With r2SCAN, we obtain for TcReO (P6_3mc) an atomic volume of 12.7 Å3/atom.
With r2SCAN, we obtain for ordered HfGa0.5Al0.5 (C2/m) an atomic volume of 18.8 Å3/atom.
With r²SCAN+rVV10, we obtain for In3AlS6 (I41/amd) an atomic volume of 22.5 Å3/atom.
Calculations on InBiRb2S4 (P2/c) with r²SCAN+rVV10 yield an atomic volume of 26.8 Å3/atom.
With r2SCAN, we obtain for La2CuGaO6 (P21/c) an atomic volume of 11.7 Å3/atom.
In the lab, CuFeO2 (R-3m) shows a volume of 11.41 Å³/atom (diffraction). With r²SCANh, we obtain for delafossite CuFeO2 (R-3m) an atomic volume of 11.3 Å3/atom.
With r²SCAN+U, we obtain for Co6PbF14 (R-3) an atomic volume of 11.3 Å3/atom.
Calculations on SnHfN2 (R3m) with r²SCAN+rVV10 yield an atomic volume of 15.4 Å3/atom.
With r2SCAN, we obtain for Pb3Ti8O4 (C2/m) an atomic volume of 15.0 Å3/atom.
With r²SCAN+rVV10, we obtain for ZrSc5N4 (P2/m) an atomic volume of 14.2 Å3/atom.
With r2SCAN, we obtain for In2Sc6N5 (P6_3/mmc) an atomic volume of 14.2 Å3/atom.
With r2SCAN, we obtain for Al26NaB54 (P6/mmm) an atomic volume of 8.5 Å3/atom.
Calculations on SnCsTe2 (C2/m) with r²SCAN+rVV10 yield an atomic volume of 42.8 Å3/atom.
With PBEsol, we obtain for Al7Ti12Si17 (Amm2) an atomic volume of 14.4 Å3/atom.
With r2SCAN, we obtain for In2GaO4F (Pnma) an atomic volume of 11.8 Å3/atom.
With r2SCAN, we obtain for Pt24Sc8B (P6_3mc) an atomic volume of 15.6 Å3/atom.
Calculations on MgB2C (Cmcm) with r2SCAN yield an atomic volume of 9.5 Å3/atom.
Calculations on Ta4C3 (Pm-3m) with r2SCAN yield an atomic volume of 12.4 Å3/atom.
With r2SCAN, we obtain for EuKF4 (Pnma) an atomic volume of 14.5 Å3/atom.
Calculations on Y3LaN4 (P4/nmm) with r2SCAN yield an atomic volume of 15.8 Å3/atom.
Experimentally, ZrCaO3 (Pm-3m) has a volume of 12.99 Å³/atom (diffraction). Calculations on ZrCaO3 (R3c) with r2SCAN yield an atomic volume of 13.2 Å3/atom.
Calculations on Hf5PbSnB8 (P-6m2) with r2SCAN yield an atomic volume of 12.8 Å3/atom.
Calculations on TiMnSr2O6 (P4/mbm) with r2SCAN yield an atomic volume of 11.4 Å3/atom.
Calculations on Al9Ir2La (I4_1/amd) with r2SCAN yield an atomic volume of 16.7 Å3/atom.